Experimentally, USbTe (tetragonal P4/nmm) has an ordered moment of 1.93 μB (single crystal, for U, magnetization). With LDA, we obtain for USbTe (space group I4/mmm) a density of electronic states g(E) within roughly 0.2 eV on either side of the Fermi level of 2.696 states/eV per atom, a spin polarisation in the vicinity of the Fermi level of 87.52 % and a highest spin magnetic moment among all atomic sites of 2.159 μ_B.
Calculations on Ag2ZnGeSe3Te (space group Amm2) with PET-OMAD-S (machine-learned potential) yield a ΔEf of -0.19 eV per atom.